Computed values

Q: What does HSE give for K4TlInCl6 [C2/m]?
A: The crystal density is 2.912 g/cm^3, the mean nearest-neighbour distance is 3.171 Å, the lattice constant a is 7.821 Å, the lattice constant b is 13.61 Å, the c-axis lattice parameter is 7.822 Å and the angle β between the conventional lattice vectors a and c is 109.4 °.

Task: estimate the HSE result for Nb2SnO6 [C2/c].
Answer: crystal density 5.696 g/cm^3, mean nearest-neighbour distance 1.898 Å, lattice constant a 17.14 Å, lattice constant b 4.873 Å, c-axis lattice parameter 5.592 Å and angle β between the conventional lattice vectors a and c 91.68 °
Experiment gives Nb2SnO6 (C2/c) a = 17.12 Å (film, 20 nm, X-ray diffraction, on the paper's own axes).

Task: estimate the r²SCAN result for the copper mercury gallium telluride CuHg₂GaTe₄ [I4̄2m, tetragonal].
Answer: crystal density 6.944 g/cm^3, mean nearest-neighbour distance 2.664 Å, lattice constant a 6.259 Å, c-axis lattice parameter 12.76 Å and mean nearest-neighbour (NN) distance of tellurium for a coordination number of 4 2.731 Å

Q: What does GGA-PBEsol give for the lead scandium bismuth oxide Pb₂ScBiO₆ [R3̄, rhombohedral]?
A: The crystal density is 9.044 g/cm^3, the mean nearest-neighbour distance is 2.185 Å, the lattice constant a is 5.854 Å, the c-axis lattice parameter is 14.19 Å and the mean nearest-neighbour (NN) distance of lead for a coordination number of 3 is 2.534 Å.